{"formula": "In2Sb2S3Te3", "sg": "R-3m, no. 166", "case": "cell parameters taken from Bi2Sb2S3Te3", "xc": "TM", "remark": "doubtful", "density of states within about 0.2 eV of the Fermi energy [states/eV per atom]": 0.301}
{"formula": "copper titanium selenide (Cu4TiSe4)", "sg": "I-42m, no. 121", "xc": "PBEsol", "remark": "doubtful", "mean phonon thermal conductivity κph at a temperature of 300 K [W/(m·K)]": 3.857, "lattice thermal conductivity in the c direction at 300 K [W/(m·K)]": 3.414, "orientation-averaged phonon thermal conductivity at 300 K for isotopically pure material [W/(m·K)]": 3.878}
{"formula": "Zr4AgGa", "sg": "I422", "case": "-0.8% uniaxial strain along [100]", "xc": "r²SCAN", "density of states within about 0.2 eV of the Fermi energy [states/eV per atom]": 1.041, "E_strained − E_unstrained [meV/atom]": 0.418, "applied uniaxial stress (σ > 0 for tension) [GPa]": -0.682}
{"formula": "intermetallic MgNi3Sc4", "sg": "Im-3m, no. 229", "xc": "BEEF-vdW", "density of states within about 0.4 eV of the Fermi energy [states/eV per atom]": 0.747, "GH [GPa]": 45.04, "E_Hill [GPa]": 114.7, "highest zone-center phonon frequency of the computed cell [cm⁻¹]": 368.8, "energy relative to the composition-weighted average of MgSc and NiSc in their Pm-3m forms [meV/atom]": 92.41, "Poisson's ratio (Hill)": 0.274}
{"formula": "Zn6S2Se3Te", "sg": "P3m1, no. 156", "xc": "PET-OMat-S (machine-learned potential)", "cell volume per atom [Å³ per atom]": 23}
{"formula": "intermetallic Zr3Mo", "sg": "P4/nmm, no. 129", "xc": "PBEsol+DMFT", "maximum dynamically screened moment of a d shell in the paramagnetic state [Bohr magnetons]": 0.179, "maximum instantaneous local moment of a d shell [Bohr magnetons]": 1.753, "quasiparticle mass enhancement": 1.046}
{"formula": "ordered AlP0.5As0.5", "sg": "Pmc2_1, no. 26", "case": "uniaxial strain ∥ [100]: +1%", "xc": "mBEEF", "E_strained − E_unstrained [meV/atom]": 0.911, "applied uniaxial stress (σ > 0 for tension) [GPa]": 1.318}
{"formula": "potassium bromide (KBr2)", "sg": "C2/m, no. 12", "case": "(100)-plane biaxial strain: +4.5%, cell clamped out of plane", "xc": "AM05", "E_strained − E_unstrained [meV/atom]": 11.52, "average in-plane stress (tensile positive) [GPa]": 0.851}
{"formula": "Hf2NbSe2Te4", "sg": "P3m1, no. 156", "case": "uniaxial strain ∥ [11-20]: +0.5%", "xc": "r2SCAN+D3(BJ)-ATM", "cell volume per atom [Å³ per atom]": 28}
{"formula": "silver indium aluminum telluride (Ag2InAlTe4)", "sg": "I-4, no. 82", "xc": "PBEsol", "cell volume per atom [Å³ per atom]": 31}
{"formula": "barium zirconium nitride (BaZrN2)", "sg": "P4/nmm, no. 129", "xc": "r²SCAN", "cell volume per atom [Å³ per atom]": 18}
{"formula": "V2AlC", "sg": "R-3m", "case": "on the lattice of Ti2AlC", "xc": "r²SCAN", "c-axis resistivity–mean free path product [10⁻¹⁶ Ω m²]": 10.19}
{"formula": "strontium zirconate", "sg": "R3c, no. 161", "experiment": "SrZrO3 (Pnma): volume = 13.79 Å³/atom (diffraction)", "xc": "PET-OMAD-S (machine-learned potential)", "cell volume per atom [Å³ per atom]": 14}
{"formula": "CdZn4STe4", "sg": "I-4, no. 82", "xc": "PBEsol", "Debye temperature from elastic constants [K]": 224.5}
{"formula": "Zn2Ni3Si", "sg": "R-3m", "xc": "HSE06", "cell volume per atom [Å³ per atom]": 12}
{"formula": "scandium palladium nitride (Sc3PdN)", "sg": "I4/mcm, no. 140", "xc": "HISS", "density of states within about 0.2 eV of the Fermi energy [states/eV per atom]": 0.643}